Simulation summary

PET-OMat-S+D3(BJ) (machine-learned potential) gives ordered HgSe$_{0.2}$Te$_{0.8}$ in I$\bar{4}$, no. 82 a wavenumber of the lowest-lying optical phonon at the Brillouin zone centre (negative if imaginary) of 22.18 cm^-1. rev-vdW-DF2 predicts that ordered W$_{0.75}$Mo$_{0.25}$SeTe in P3m1, no. 156 has a volume of 22.9 Å³/atom. PBEsol gives ordered Sn$_{0.4}$Ge$_{0.3}$Si$_{0.3}$ in Imm2, no. 44 (+1.5% [001] uniaxial strain, lateral dimensions fixed) an electronic density of states near the Fermi level (within about 0.2 eV) of 0.090 states/eV per atom. PBE gives Pb4S3Se in Cmmm (+3% biaxial strain in the (001) plane) a theoretical E$_{g}$^dir of 0.490 eV. PBEsol gives Au3Cu3Sn2 in Amm2 a theoretical band gap of 0.00 eV. MACE-MPA-0 (machine-learned potential) gives CsTi$_{2}$P$_{2}$ in I4/mmm, no. 139 an E$_{f}$ of -0.80 eV atom⁻¹. LDA gives wurtzite GaP a Θ$_{D}$ (elastic) of 431.2 K. Experimentally, GaP (zincblende, F-43m) has a Debye temperature of 445 K. PBEsol gives GaInO$_{3}$ in R$\bar{3}$c, no. 167 (remark: doubtful: it includes the strain energy of another functional's geometry) an E$_{f}$ of -1.71 eV atom⁻¹. PBE predicts that ordered Hf$_{0.25}$Zr$_{0.5}$Ti$_{0.25}$S$_{2}$ in Pmm2, no. 25 has a theoretical band gap of 0.00 eV. r2SCAN gives LaPt3Ga2 in P6/mmm (+3% biaxial strain in the (0001) plane) a unit cell dimension a of 5.805 Å, a c-axis lattice parameter of 3.909 Å, a ρ$_{calc}$ of 12.57 g/cc, a ⟨d$_{NN}$⟩ of 2.704 Å, a shortest Pt–neighbor distance in the first coordination shell of 2.574 Å and a distance from Pt to its farthest first-shell neighbor of 2.902 Å. PBE predicts that Ag2AlGaSe4 in I-4 has a hole effective mass (harmonic mean over directions) of 0.239 m_e, a Voigt–Reuss–Hill shear modulus of 17.77 GPa, a Hill Young's modulus E$_{H}$ of 47.83 GPa, an elastic stiffness c11 of 69.47 GPa and an elastic stiffness c12 of 43.98 GPa. RPBE gives zincblende SiC (under uniaxial strain of -2.4% in the [001] direction) (remark: without LO-TO splitting) a top zone-centre optical mode of 779 cm^-1. In the lab, unstrained SiC (3C (zinc blende), F-43m) shows a highest zone-centre phonon of 797.5 cm⁻¹ (292 K, FTIR reflectance).